FMgPPb in No. 129 | rev-vdW-DF2 (remark: without LO-TO splitting) | top optical phonon: 362 cm-1
Ba2F12HfZr in No. 21, +1.5% (100) biaxial strain, out-of-plane dimension fixed | CHGNet 0.3.0 (machine-learned potential) | energy relative to the unstrained cell: 3.563 meV/atom | mean in-plane stress, positive in tension: 2.394 GPa
BaBrLaO2 in No. 107 | DFT-r2SCAN | hole mass (harmonic mean over directions): 3.274 m_e | elastic constant C11: 93.03 GPa | elastic constant C12: 26.44 GPa | elastic constant C13: 16.51 GPa | elastic constant C33: 46.36 GPa
Se8SnVW2 in No. 156 | TM | density of states within about 0.4 eV of the Fermi level: 0.476 states/eV per atom | spin polarisation near the Fermi level: 30.31 % | largest spin moment on one atom: 1.291 μB
Ge4Se3Sn2Te3 in No. 12 | PET-OMat-S (machine-learned potential) | energy of formation: -0.20 eV/atom
Ru2YZn3 in No. 191 | DFT-HSE06 | energy of formation: -0.22 eV/atom
LuNaSe2 in No. 166 | DFT-HSE06 | calculated smallest direct gap: 3.957 eV
Ag3Al2Ta in No. 194 | EAM (force field) (remark: doubtful: it relaxed to a cell whose proportions differ from the given one's by over 8%) | bulk modulus: 91 GPa
C20H8N2S4 in No. 4, at 4.5 GPa | r²SCAN+D3(BJ) | lowest optical phonon at the zone centre (negative if imaginary): 19.03 cm⁻¹
Ni4Zr3 in No. 139 | DFT-r2SCAN | density: 7.777 g/cm³ | mean distance to the nearest neighbour: 2.640 Å | lattice constant a: 3.280 Å | lattice constant c: 20.18 Å | mean distance from the Zr site to its first shell of neighbours: 2.938 Å
GaIrMgNi in No. 216 | DFT (LDA) | energy of formation: -0.42 eV/atom
cubic double perovskite Ba2O6WZn | DFT-r2SCAN | volume: 13.5 Å³/atom; vs experiment: volume 13.37 Å³/atom (diffraction)
AuPdSn in No. 216 | vdW-DF-C09 (remark: doubtful: it includes the strain energy of another functional's geometry) | energy of formation: -0.01 eV/atom
Mo2WMn6Si3 in C2/m | HISS | calculated band gap: 0.00 eV
HfIn5Ru in No. 123 | DFT-HSE06 | volume: 21.5 Å³/atom
Cu2Rh7Sr3 in No. 166, at 2.5 GPa | DFT-PBEsol | density of states within about 0.4 eV of the Fermi level: 1.156 states/eV per atom
AsCo2Ni9 in No. 123 | PBEsol+SOC | calculated band gap: 0.00 eV
PbPt6Ta in No. 38 | DFT-r2SCAN | volume: 16.5 Å³/atom
Al3As7Ga3In in No. 160 | DFT-HSE06 | calculated band gap: 1.23 eV
Cd3S2Te in No. 8, (001) biaxial strain, ε = +3% | DFT-PBEsol | mean electron mass: 0.08 m_e
Ar in No. 225, at 4 GPa | evGW0@r²SCAN | calculated band gap: 14.02 eV; vs experiment: Ar (solid, Fm-3m) at ambient pressure: band gap 13.85 eV (exciton series limit, solidified gas, electron energy loss)
ScInS2 in R3m, at 2 GPa | DFT-HSE06 | change in volume: -3.656 %
BH5Mg in No. 15 | DFT-PBEsol | mean electron mass: 0.58 m_e
Al2InP3 in No. 44 | DFT-PBEsol | bulk modulus: 80 GPa